Computed values

Task: estimate the HSE06 hybrid DFT result for AlCo2Si in Fm-3m (magnetic ordering: ferromagnetic).
Answer: average volume per atom 11 Å³/atom

Task: estimate the SevenNet-l3i5 (machine-learned potential) result for CeZnCd in P63/mmc.
Answer: average volume per atom 23 Å³/atom

Q: What does vdW-DF3-opt2 give for niobium diselenide in Pa-3?
A: The average volume per atom is 22 Å³/atom.
Experiment gives NbSe2 (P-6m2) a volume of 21.56 Å³/atom (diffraction).

Task: estimate the optB88-vdW result for HfNb2Ru6Ta3 in P4mm.
Answer: average volume per atom 16 Å³/atom